Calculated properties

hexagonal NiSe (P6<sub>3</sub>/mmc)
functional: rev-vdW-DF2
N(E) within ~0.2 eV of E<sub>F</sub>: 0.647 states/eV per atom

Na3TaS4 (P-43m)
functional: PBEsol
remark: without LO-TO splitting
highest optical phonon frequency at Γ: 428 cm⁻¹

Al2 La1 O6 Y1 (I-42m), (001) in-plane biaxial strain of -2.4%
functional: PBE
calculated band gap: 3.44 eV

Ag1 La1 S1 Te1 (P2<sub>1</sub>/c)
functional: PBE0@PBE
calculated band gap: 2.13 eV

diamond-cubic Ge (Fd-3m)
functional: LDA
G<sub>VRH</sub>: 48.91 GPa
modulus of elasticity (Hill average): 119.8 GPa
single-crystal elastic constant C11: 120.9 GPa
single-crystal elastic constant C12: 48.40 GPa
single-crystal elastic constant C44: 59.79 GPa
Poisson's ratio from the Hill-averaged bulk and shear moduli: 0.225
expt.: shear modulus = 55.3 GPa, Young's modulus = 138 GPa, C11 = 129 GPa (single crystal, 300 K), C12 = 48.23 GPa (single crystal, 298 K), C44 = 67.7 GPa (diamond structure, 298 K), Poisson's ratio = 0.207 (isotropic average of measured elastic constants)

Cd6SSe5 (R3)
functional: Stillinger-Weber (force field)
cell volume per atom: 27.2 Å^3/atom

Al1 Rh1 Ru1 Ta1 (P4mm)
functional: PBEsol
compression modulus: 235 GPa

Co7GeSi (P3m1)
functional: PW91
net magnetization: 0.97 μB per atom

La (Im-3m)
functional: LDA
cell volume per atom: 35.1 Å^3/atom
expt.: La (Fm-3m): volume = 37.13 Å³/atom (diffraction)

Ga1 O4 P1 (I-4)
functional: PBEsol
remark: doubtful
directional harmonic mean hole mass ⟨1/m<sub>h</sub>*⟩⁻¹: 4.511 m0

Nb2 O10 P1 Ta1 (Pm)
functional: PBE
remark: doubtful
electron effective mass m*: 1.60 m0

B6 N5 P1 (P-62m), P = 6 GPa
functional: HSE06@PBE
calculated band gap: 1.17 eV

YAlO3 (C2/m)
functional: PBE0@PBE
calculated band gap: 6.53 eV

rutile TiO2 (P42/mnm), +1% uniaxial strain along [100]
functional: CHGNet 0.3.0 (machine-learned potential)
cell volume per atom: 10.7 Å^3/atom
expt.: unstrained TiO2 (P42/mnm): volume = 10.38 Å³/atom (diffraction)

Hg4 S2 Se1 Te1 (Cm)
functional: r2SCAN
average distance from the Hg site to its 4 nearest neighbors: 2.675 Å

Cd2 Cl6 Zn1 (P-3m1), uniaxial [11-20] strain of +4.5%, laterally clamped
functional: PBE+D3(BJ)
energy relative to the unstrained structure: 6.588 meV atom⁻¹
uniaxial tensile stress (negative in compression): 1.917 GPa

N2 Nb1 Zr1 (P4/mmm)
functional: PBE
N(E) within ~0.2 eV of E<sub>F</sub>: 0.456 states/eV per atom

Ca1 Cu5 (P6/mmm), (11-20) in-plane biaxial strain of +1%
functional: r2SCAN
N(E) within ~0.2 eV of E<sub>F</sub>: 0.398 states/eV per atom

W2MoO9 (Cmmm)
functional: MACE-MPA-0 (machine-learned potential)
G<sub>VRH</sub>: 94.67 GPa
modulus of elasticity (Hill average): 236.9 GPa
Poisson's ratio from the Hill-averaged bulk and shear moduli: 0.251
isotropic aggregate V<sub>P</sub>: 7.281 km/s
isotropic aggregate V<sub>S</sub>: 4.196 km/s
elastic Debye temperature θ<sub>D</sub>: 554.7 K

Al1 Ga1 O3 (R3)
functional: AM05
electron effective mass m*: 0.31 m0

Se2 Sn3 Te1 (P-3m1), (0001) in-plane biaxial strain of +0.75%
functional: PBEsol
cell volume per atom: 27.8 Å^3/atom

Mn3 N1 Pt1 (R-3m), (10-10) in-plane biaxial strain of +3%, no out-of-plane cell relaxation
functional: LDA
N(E) within ~0.4 eV of E<sub>F</sub>: 1.272 states/eV per atom
maximum site-projected spin moment: 2.323 μ_B

Mo1 Te2, sheet, uniaxial strain of +1.6% in the sheet plane, transverse to the shortest primitive vector
functional: LDA
remark: without LO-TO splitting
highest optical phonon frequency at Γ: 294 cm⁻¹

Al3B5As8 (Cm)
functional: r2SCAN
shortest Al–neighbor distance in the first coordination shell: 2.165 Å
distance from aluminum to the furthest atom in its first coordination sphere: 2.481 Å

Hf1 N2 Ta1 (P-6m2)
functional: MACE-MPA-0 (machine-learned potential)
cell volume per atom: 11.1 Å^3/atom

NaO (P42/mmc)
functional: PET-OMAD-S (machine-learned potential)
remark: without LO-TO splitting
highest optical phonon frequency at Γ: 409 cm⁻¹
expt.: NaO (P-62m): highest zone-centre phonon = 793 cm⁻¹ (powder, Raman spectroscopy)

Na1 Sb1 (P4/mmm)
functional: r2SCAN
compression modulus: 37 GPa

Cu1 Mn1 O2 (C2/m), uniaxial strain ε = -0.75% along [010]
functional: PBEsol
distance from oxygen to the furthest atom in its first coordination sphere: 1.924 Å

Nd2 Ni1 O4 (I4/mmm), P = 6 GPa
functional: PBE
remark: not the ground state
net magnetization: 0.98 μB per atom

ordered Zr<sub>0.25</sub>Hf<sub>0.75</sub>Si (Pm), P = 2 GPa
functional: r2SCAN
N(E) within ~0.2 eV of E<sub>F</sub>: 0.213 states/eV per atom

Fe6 Ge3 Lu1 Si3 (P-6m2), uniaxial [0001] strain of +2.4%, laterally clamped
functional: MS2
net magnetization: 0.66 μB per atom

Sn2 Te6 Zr1, sheet
functional: PBE
formation energy: -0.33 eV/atom